HSE06 gives Au1 Pt2 Sc3 in P4/mmm a mean density of states in a window of roughly ±0.4 eV centred on EF of 0.443 states/eV per atom. Experimentally, bulk MgTe (phase not stated) has a band gap of 3.49 eV. rMS-RPBEl predicts that a 2D sheet of magnesium telluride in R-3m (2 monolayers) has a computed VBM–CBM gap of 2.98 eV. r2SCAN predicts that a neutral Sb-on-Ni antisite in half-Heusler NiMnSb in F-43m (24-atom cell, from the pure elements) has a defect formation energy of 3.71 eV. HSE06 predicts that Cu3 La1 in P6₃/mmc has a mean density of states in a window of roughly ±0.4 eV centred on EF of 0.443 states/eV per atom and a maximum phonon frequency at Γ (simulation cell) of 197.1 1/cm. r2SCAN+rVV10 predicts that a 2D sheet of Fe1 O6 Pd2 in P-31m (2 monolayers) (remark: doubtful) has a cleaving energy of 0.47 J m-2. optB88-vdW gives a neutral V_As center (site 2 of 6) in Al2 As6 B1 Ga3 in P3m1 (periodic cell with 48 atoms) (remark: doubtful: the moment doesn't fit the electron count, so bands are partly filled on this k-mesh) a net spin magnetization integrated over the cell of 0.778 μB and a maximum local spin moment of 0.147 μB. As measured, Bi2Se3 (R-3m) has a volume of 28.38 Å³/atom (diffraction). HSE06+D3 gives dibismuth triselenide in C2/m a cell volume per atom of 29.2 Å3/atom. HSE06 gives a (0001) film of Nb4W3 (about 13 Å thick ({111} on the underlying cubic axes), with V for the outermost W) (remark: doubtful: the result may owe much to the strain of another method's geometry) a mean density of states in a window of roughly ±0.2 eV centred on EF of 0.496 states/eV per atom, an electron spin polarization in an energy window around EF of 22.33 % and a maximum local spin moment of 2.107 μB. r2SCAN gives a Ga_Sn center in C1 Ca1 La2 Sn1 in P2/m (1 in every 6 substituted) a substitutional energy of 1.52 eV. N12-SX gives a (110)-oriented slab of Au1 Cu1 La2 (around 8 Å in thickness, indices relative to the ordered structure's axes, outermost Au exchanged for Hg) a computed VBM–CBM gap of 0.00 eV. r2SCAN gives Hf1 Pt2 Sc1 Sr1 in I-4m2 a ΔEf of -0.99 eV/atom. r2SCAN predicts that Mo1 N1 Nb1 in P4/nmm has a ΔEf of -0.90 eV/atom.